Computed values

PET-OMat-S (machine-learned potential) run on Zr3HfO8 (Pmm2, No. 25) finished: volume = 11.5 A^3/atom
PBE run on antifluorite Na2S (Fm-3m, No. 225) (remark: without LO-TO splitting) finished: highest optical phonon frequency at Γ = 197 1/cm
PBEsol run on Ca2Cs3Cl7 (I4/mmm, No. 139) finished: volume = 32.9 A^3/atom
LDA run on Si4C3Ge (Pmm2, No. 25), pressure: 4 GPa finished: DOS near EF (about ±0.2 eV) = 0.124 states/eV per atom
PBEsol run on GaIn3O6 (R3, No. 146) finished: formation energy = -1.72 eV per atom
MACE-MPA-0 (machine-learned potential) run on Al3NiGd (I4mm, No. 107) finished: c44 = 54.88 GPa, Hill-averaged Poisson ratio = 0.252, polycrystalline longitudinal sound velocity = 5.273 km/s, shear sound speed (polycrystalline) = 3.037 km/s, elastic Debye temperature θD = 381.9 K
PBEsol run on Ga2Al2P3As (Pm, No. 6), uniaxially strained by +0.8% along [100] finished: hole effective mass (harmonic mean over directions) = 0.293 mₑ, strain energy per atom = 0.618 meV atom⁻¹, stress along the uniaxial loading direction (positive for tension) = 1.256 GPa
PBE+U run on Rb6MnO4 (P63mc) finished: volume = 23.1 A^3/atom
r²SCAN run on Ir3LaGeSi (P-6m2, No. 187) (remark: doubtful: it includes the strain energy of another functional's geometry) finished: energy relative to the ordered P6/mmm structure = 10.00 meV atom⁻¹
PBEsol run on LaBi2AlO6 (R3) finished: D_calc = 7.970 g/cm³, ⟨dNN⟩ = 2.072 Å, a = 5.831 Å, c-axis lattice parameter = 14.43 Å, ⟨dNN⟩ (La site, 6-fold coordination) = 2.391 Å
MACE-MPA-0 (machine-learned potential) run on AlGaSb2 (P-4m2, No. 115) finished: c44 = 34.68 GPa
PBE run on GaInCu2Se4 (I-4, No. 82), under biaxial strain of -2% in the (001) plane finished: calculated energy gap = 0.00 eV
GFN1-xTB (tight binding) run on GaAs finished: volume = 24.1 A^3/atom [expt.: volume = 22.59 Å³/atom (diffraction)]
LDA run on In2CS (P3m1, No. 156) (remark: doubtful) finished: Voigt–Reuss–Hill shear modulus = 31.98 GPa, VRH Young's modulus = 84.35 GPa, c11 = 140.2 GPa, c12 = 63.65 GPa, c13 = 35.33 GPa, c33 = 150.6 GPa
GW (G0W0 from PBE) run on PbZrBr6 (P312) finished: calculated lowest direct band-gap energy E_dir = 4.514 eV
revPBE+D3(BJ) run on SnGeSi2O8 (Pm), at 5 GPa finished: me* = 0.33 mₑ
PBE run on Pb2SeTe (P4/mmm, No. 123), uniaxially strained by +0.75% along [110] finished: average lateral strain = -0.054 %
PBEsol run on Ti3In (Pm-3m) (remark: without LO-TO splitting) finished: highest optical phonon frequency at Γ = 247 1/cm
PBE run on AlAgSeTe (Cc, No. 9) finished: shortest Ag–neighbor distance in the first coordination shell = 2.694 Å, longest Ag bond length in the first coordination shell = 2.803 Å
MACE-MPA-0 (machine-learned potential) run on NbO (Pm-3m, No. 221) finished: Voigt–Reuss–Hill shear modulus = 95.95 GPa, VRH Young's modulus = 254.8 GPa, c11 = 457.4 GPa, c12 = 141.0 GPa, c44 = 67.83 GPa, Hill-averaged Poisson ratio = 0.328
PBEsol run on In2Ga2N3As (Pmm2), +1% biaxial strain in the (100) plane finished: volume = 16.0 A^3/atom
PBEsol run on Ti2CaSrO6 (Fm-3m, No. 225) finished: formation energy = -3.23 eV per atom
PBEsol run on Pd2BC2 (I4/mmm) finished: DOS near EF (about ±0.2 eV) = 0.368 states/eV per atom
PBE run on VTiHf2N4 (P2/m, No. 10), -2.4% biaxial (001) strain at constant perpendicular cell length finished: magnetization M = 0.00 μ_B/atom